Calculated properties

SrPd3B [Imma], with the lattice vectors of SrNi3B
functional: HISS
calculated band-gap energy: 0.00 eV

Ca2OPo [P4/nmm]
functional: mBJ
electron band mass: 0.39 m_e

HfZr7 [Immm], -1.2% biaxial strain in the (100) plane
functional: r2SCAN
DOS within ~0.2 eV of E_F: 0.955 states/eV per atom
strain energy: 4.698 meV/atom
mean in-plane stress σ_∥ (positive = tensile): -2.713 GPa

Sr5BiPO2 [Cm], with the lattice vectors of Ba5BiPO2
functional: HSE06
strong-absorption onset (α = 10 μm⁻¹): 1.997 eV
optical reflectivity at a wavelength of 589 nm: 30.33 %
real refractive index (589 nm): 3.314
imaginary part of the refractive index at 589 nm: 0.644
real refractive index (193 nm): 1.218
imaginary part of the refractive index at 193 nm: 1.200

bcc niobium metal
functional: rev-vdW-DF2
cell volume per atom: 18.0 Å3/atom
lab value: volume = 18.07 Å³/atom (diffraction)

Hf4CoP [P4/mcc], -1.5% [001] uniaxial strain
functional: CHGNet 0.3.0 (machine-learned potential)
cell volume per atom: 18.1 Å3/atom

Mn2Pt5Co [P3m1], +3% (0001) biaxial strain, out-of-plane dimension fixed
functional: MACE-MPA-0 (machine-learned potential)
strain energy: 32.05 meV/atom
mean in-plane stress σ_∥ (positive = tensile): 10.84 GPa

bismuth-I, shear strain of +1.5% between the [1-100] and [11-20] directions
functional: MACE-MPA-0 (machine-learned potential)
strain energy: 0.343 meV/atom
shear stress σ_s: 0.202 GPa

15R-zinc sulphide
functional: TPSS
hole effective mass (harmonic mean over directions): 0.416 m_e
lab value: ZnS (phase not stated): hole mass = 0.58 m_e

C4H12CdI2N4Se4 [Fdd2]
functional: LDA
electron band mass: 6.33 m_e

W2CoPt9 [P4/mmm]
functional: EAM (force field)
compression modulus: 232 GPa

Pd3AuZn [C2/c]
functional: PBEsol
cell volume per atom: 14.8 Å3/atom